MGGAC gives Sr9Cd4Bi9 (Pbam) a computed band gap of 0.0 eV.
GGA-PBEsol gives BaS (Pm-3m) (under an applied pressure of 6 GPa) a computed band gap of 1.2 eV. As measured, BaS (Fm-3m) at ambient pressure has a band gap of 3.81 eV (an indirect gap, at an unstated temperature).
PET-OMat-S (machine-learned potential) gives NpCuPO (P4/nmm) (uniaxial strain ε = +1.6% along [001]) a volume of 15 Å³ per atom. When unstrained NpCuPO (P4/nmm) is measured, the volume is 14.57 Å³/atom (100 K, diffraction).
r²SCAN+D3(BJ) gives C2I4O2Pt2 (C2/c) a computed band gap of 1.8 eV.